Calculated properties

Calculations on HfSnSe2Te2 in C2/m (+2% biaxial strain in the (100) plane) with LDA yield a calculated band gap of 0.00 eV. With PBEsol+D3(BJ), we obtain for sphalerite-type cadmium(II) telluride a cell volume per atom of 32.6 Å³ per atom. As measured, it has a volume of 34.01 Å³/atom (diffraction). Calculations on tetragonal TiRu<sub>4</sub>Al<sub>3</sub> in #123 with HISS yield a calculated band gap of 0.00 eV. With PBEsol, we obtain for orthorhombic HfNbTi<sub>2</sub>N<sub>4</sub> in #65 a cell volume per atom of 10.2 Å³ per atom. With r2SCAN, we obtain for monoclinic CoIr<sub>3</sub>Pt<sub>8</sub> in #12 (remark: doubtful) a cell volume per atom of 14.7 Å³ per atom. Calculations on tetragonal MgNi in #123 with PBEsol+DMFT yield a largest screened d-shell local moment in the paramagnetic phase of 0.062 μB, a maximum equal-time d-shell moment of 0.858 μB and a m*/m<sub>band</sub> of 1.254. With HSE06, we obtain for YHfAu2Ge2 in P-3m1 a DOS near E<sub>F</sub> (about ±0.2 eV) of 0.459 states/eV per atom. Calculations on InGa4Sb5 in I-4m2 with r2SCAN (remark: doubtful: the gap is so narrow that the bands may be inverted) yield a directionally averaged hole effective mass (harmonic mean) of 0.042 m0.